Computed values

formula  space group  system  functional  result  observed
Hf2PdSi2  Immm  -  r2SCAN meta-GGA  lattice parameter a 3.792 Å; b-axis lattice constant 5.371 Å; unit cell dimension c 8.090 Å; density 10.47 g/cm3; average distance from each atom to its closest neighbor 2.534 Å; min. Si–1NN distance 2.349 Å  -
orthorhombic TaNb<sub>2</sub>AsP<sub>2</sub>  Imm2  -  r2SCAN meta-GGA  lattice parameter a 3.369 Å; b-axis lattice constant 3.370 Å; unit cell dimension c 34.72 Å; density 8.485 g/cm3; average distance from each atom to its closest neighbor 2.555 Å  -
Zn2SSe  P3m1  -  r2SCAN meta-GGA  lattice parameter a 3.900 Å; unit cell dimension c 6.412 Å; density 4.753 g/cm3; average distance from each atom to its closest neighbor 2.364 Å; minimum distance from Zn to any other atom 2.333 Å  -
IrPt2Cu  Pmmm  -  GGA-PBEsol  lattice parameter a 2.715 Å; b-axis lattice constant 3.833 Å; unit cell dimension c 5.372 Å; density 19.18 g/cm3; average distance from each atom to its closest neighbor 2.676 Å  -
trigonal Ta<sub>5</sub>W  P-3m1  at p = 8 GPa  r2SCAN meta-GGA  lattice parameter a 4.583 Å; unit cell dimension c 5.614 Å; density 17.70 g/cm3; average distance from each atom to its closest neighbor 2.794 Å; min. Ta–1NN distance 2.793 Å; maximum first-shell bond length around tantalum 3.265 Å  -
rhombohedral GaAlAsSb  R3m  ε<sub>biax</sub> = -1% in the (0001) plane  r2SCAN meta-GGA  lattice parameter a 4.155 Å; unit cell dimension c 20.65 Å; density 4.734 g/cm3; average distance from each atom to its closest neighbor 2.509 Å; min. Al–1NN distance 2.457 Å; maximum first-shell bond length around aluminum 2.600 Å  -
rhombohedral Li<sub>2</sub>CdSnBr<sub>6</sub>  R3  -  r2SCAN meta-GGA  lattice parameter a 7.045 Å; unit cell dimension c 19.33 Å; density 4.344 g/cm3; average distance from each atom to its closest neighbor 2.732 Å  -
trigonal MgZn<sub>5</sub>S<sub>4</sub>Se<sub>2</sub>  P3m1  -  r2SCAN meta-GGA  lattice parameter a 3.898 Å; unit cell dimension c 19.24 Å; density 4.180 g/cm3; average distance from each atom to its closest neighbor 2.369 Å; min. Se–1NN distance 2.420 Å; maximum first-shell bond length around selenium 2.482 Å  -
orthorhombic NbWMo<sub>4</sub>  Cmm2  -  r2SCAN meta-GGA  lattice parameter a 3.171 Å; b-axis lattice constant 4.496 Å; unit cell dimension c 13.49 Å; density 11.41 g/cm3; average distance from each atom to its closest neighbor 2.722 Å  -
rhombohedral Ga<sub>2</sub>Al<sub>5</sub>As<sub>4</sub>Sb<sub>3</sub>  R3m  -  r2SCAN meta-GGA  lattice parameter a 4.163 Å; unit cell dimension c 71.41 Å; density 4.366 g/cm3; average distance from each atom to its closest neighbor 2.510 Å  -
rhombohedral Cd<sub>5</sub>STe<sub>4</sub>  R3m  -  HSE06 hybrid DFT  lattice parameter a 4.546 Å; unit cell dimension c 55.73 Å; density 5.515 g/cm3; average distance from each atom to its closest neighbor 2.750 Å; min. Cd–1NN distance 2.548 Å; maximum first-shell bond length around cadmium 2.838 Å  -
tetragonal LaIr<sub>2</sub>B<sub>2</sub>N  I4/mmm  uniaxial strain ε = -0.8% along [001]  r2SCAN meta-GGA  lattice parameter a 3.904 Å; unit cell dimension c 10.05 Å; density 12.12 g/cm3; average distance from each atom to its closest neighbor 1.933 Å; min. N–1NN distance 1.471 Å; maximum first-shell bond length around nitrogen 1.471 Å  -
monoclinic Cd<sub>2</sub>Sn<sub>2</sub>As<sub>2</sub>BiSb  C2  at p = 0.5 GPa  r2SCAN meta-GGA  lattice parameter a 14.16 Å; b-axis lattice constant 6.275 Å; unit cell dimension c 6.436 Å; density 6.146 g/cm3; average distance from each atom to its closest neighbor 2.701 Å; min. Sn–1NN distance 2.660 Å  -
H4PbNCl3  R3  at 4 GPa  r2SCAN meta-GGA  lattice parameter a 7.226 Å; unit cell dimension c 10.43 Å; density 3.501 g/cm3; average distance from each atom to its closest neighbor 1.585 Å; min. N–1NN distance 1.022 Å; maximum first-shell bond length around nitrogen 1.032 Å  -
tetragonal LaOBr  P4/nmm  at p = 1 GPa  r2SCAN meta-GGA  lattice parameter a 4.144 Å; unit cell dimension c 7.442 Å; density 6.103 g/cm3; average distance from each atom to its closest neighbor 2.692 Å; min. O–1NN distance 2.393 Å; maximum first-shell bond length around oxygen 2.393 Å  LaOBr (PbFCl type, P4/nmm) at ambient pressure: a = 4.159 Å, density 6.11 g/cm³ (X-ray density from lattice constants, X-ray diffraction)
orthorhombic Mg<sub>2</sub>GeO<sub>4</sub>  Cmc2<sub>1</sub>  at p = 5 GPa  r2SCAN meta-GGA  lattice parameter a 2.833 Å; b-axis lattice constant 9.485 Å; unit cell dimension c 9.496 Å; density 4.822 g/cm3; average distance from each atom to its closest neighbor 1.911 Å; mean Ge-site bond distance (CN = 6) 1.907 Å  Mg2GeO4 (olivine, Pnma) at ambient pressure: density 4.018 g/cm³ (298 K)
ZrV4W  F-43m  at 6 GPa  r2SCAN meta-GGA  lattice parameter a 7.072 Å; density 8.994 g/cm3; average distance from each atom to its closest neighbor 2.641 Å; min. V–1NN distance 2.496 Å; maximum first-shell bond length around vanadium 2.504 Å; volume change -2.891 %  -
orthorhombic AlBAsSb  Pmm2  -  r2SCAN meta-GGA  lattice parameter a 3.810 Å; b-axis lattice constant 3.859 Å; unit cell dimension c 5.668 Å; density 4.672 g/cm3; average distance from each atom to its closest neighbor 2.299 Å; min. As–1NN distance 2.224 Å  -
tetragonal V<sub>2</sub>Mn  I4/mmm  ε<sub>biax</sub> = -0.5% in the (110) plane  r2SCAN meta-GGA  lattice parameter a 2.873 Å; unit cell dimension c 8.765 Å; density 7.197 g/cm3; average distance from each atom to its closest neighbor 2.462 Å; min. Mn–1NN distance 2.462 Å; maximum first-shell bond length around manganese 2.478 Å  -
TiO<sub>2</sub>-II  Pbcn  -  r2SCAN meta-GGA  lattice parameter a 4.546 Å; b-axis lattice constant 5.513 Å; unit cell dimension c 4.894 Å; density 4.325 g/cm3; average distance from each atom to its closest neighbor 1.869 Å; min. O–1NN distance 1.869 Å  a = 4.531, b = 5.501, c = 4.906 Å (powder, on the paper's own axes), density 4.33 g/cm³ (columbite TiO2-II)
LaYBi  Fmmm  -  GGA-PBEsol  lattice parameter a 6.316 Å; b-axis lattice constant 6.317 Å; unit cell dimension c 17.84 Å; density 8.154 g/cm3; average distance from each atom to its closest neighbor 3.139 Å; mean separation ⟨d⟩ between lanthanum and its 8 closest neighbors 3.285 Å  -
trigonal MgLaNi<sub>2</sub>P<sub>2</sub>  P-3m1  ε<sub>biax</sub> = -1.5% in the (11-20) plane  r2SCAN meta-GGA  lattice parameter a 3.939 Å; unit cell dimension c 6.922 Å; density 6.039 g/cm3; average distance from each atom to its closest neighbor 2.448 Å; min. La–1NN distance 3.004 Å; maximum first-shell bond length around lanthanum 3.461 Å  -
triclinic MgGaAlSeSTe<sub>2</sub>  P1  ε<sub>biax</sub> = +0.5% in the (010) plane  r2SCAN meta-GGA  lattice parameter a 5.950 Å; b-axis lattice constant 5.969 Å; unit cell dimension c 6.884 Å; density 4.064 g/cm3; average distance from each atom to its closest neighbor 2.429 Å; maximum first-shell bond length around gallium 2.620 Å  -
tetragonal PtRhB<sub>2</sub>  I-4m2  at p = 1.5 GPa  r2SCAN meta-GGA  lattice parameter a 3.777 Å; unit cell dimension c 7.439 Å; density 9.999 g/cm3; average distance from each atom to its closest neighbor 1.927 Å; min. Pt–1NN distance 2.138 Å; maximum first-shell bond length around platinum 2.138 Å  -
hexagonal KIF<sub>2</sub>  P6<sub>3</sub>/mmc  -  HSE06 hybrid DFT  lattice parameter a 4.424 Å; unit cell dimension c 12.61 Å; density 3.169 g/cm3; average distance from each atom to its closest neighbor 2.267 Å; min. K–1NN distance 2.762 Å; maximum first-shell bond length around potassium 2.762 Å  -
trigonal Y<sub>2</sub>CuAl<sub>3</sub>  P3m1  -  GGA-PBEsol  lattice parameter a 4.428 Å; unit cell dimension c 7.082 Å; density 4.450 g/cm3; average distance from each atom to its closest neighbor 2.717 Å  -
monoclinic SrCaAl<sub>2</sub>Si<sub>2</sub>O<sub>8</sub>F<sub>2</sub>  C2  ε<sub>biax</sub> = -1.5% in the (010) plane  r2SCAN meta-GGA  lattice parameter a 6.412 Å; b-axis lattice constant 8.661 Å; unit cell dimension c 6.861 Å; density 3.868 g/cm3; average distance from each atom to its closest neighbor 1.768 Å; min. Sr–1NN distance 2.391 Å  -
tetragonal In<sub>2</sub>GaAsSb<sub>2</sub>  P-4m2  at p = 4 GPa  r2SCAN meta-GGA  lattice parameter a 4.332 Å; unit cell dimension c 18.41 Å; density 5.940 g/cm3; average distance from each atom to its closest neighbor 2.621 Å; min. Ga–1NN distance 2.609 Å; maximum first-shell bond length around gallium 2.616 Å  -
rhombohedral W<sub>2</sub>GaC  R3m  ε<sub>biax</sub> = -1.2% in the (0001) plane  r2SCAN meta-GGA  lattice parameter a 2.959 Å; unit cell dimension c 20.58 Å; density 14.35 g/cm3; average distance from each atom to its closest neighbor 2.287 Å; min. Ga–1NN distance 2.733 Å; maximum first-shell bond length around gallium 2.959 Å  -
trigonal Pt<sub>4</sub>SSe<sub>7</sub>  P3m1  -  r²SCAN+D3(BJ)  lattice parameter a 3.705 Å; unit cell dimension c 20.91 Å; density 9.117 g/cm3; average distance from each atom to its closest neighbor 2.495 Å  -
trigonal RhPt<sub>2</sub>Ga<sub>2</sub>  P-3m1  -  r2SCAN meta-GGA  lattice parameter a 4.138 Å; unit cell dimension c 5.200 Å; density 13.62 g/cm3; average distance from each atom to its closest neighbor 2.521 Å  -
orthorhombic V<sub>3</sub>Ag<sub>2</sub>  Fmmm  -  r2SCAN meta-GGA  lattice parameter a 4.268 Å; b-axis lattice constant 4.271 Å; unit cell dimension c 16.34 Å; density 8.220 g/cm3; average distance from each atom to its closest neighbor 2.626 Å; mean separation ⟨d⟩ between silver and its 13 closest neighbors 2.910 Å  -